First-principles data

At the HSE06 level, tetragonal HgCd₄Se₅ (space group I4̄, no. 82) shows a calculated electronic band gap of 1.13 eV.
At the r2SCAN level, orthorhombic CaLaPdZn₂ (space group Imm2, no. 44) shows a ΔEf of -0.50 eV per atom.
At the HSE06 level, rock-salt TaC (space group Fm-3m) (-1.5% biaxial strain in the (110) plane) shows a cell volume per atom of 10.8 Å^3/atom. As measured, unstrained TaC (Fm-3m) has a volume of 11.04 Å³/atom (diffraction).
According to HSE06, LaZr2Ir2 (space group I4/mmm) has a cell volume per atom of 22.7 Å^3/atom.
At the PBEsol level, antiperovskite tetracobalt nitride (-1% uniaxial strain parallel to [111]) (remark: without LO-TO splitting) shows a highest Γ-point phonon frequency of 653 cm-1.
According to r2SCAN, tetragonal PtPdSi (space group P4/nmm, no. 129) has a ΔEf of -0.60 eV per atom.
At the PBEsol level, triclinic Li₂ScTlS₂Se₂ (space group P1, no. 1) shows a K0 of 34 GPa.
According to PBEsol, HfZrVN3 (space group P3m1) (remark: not the ground state; doubtful) has a K0 of 282 GPa.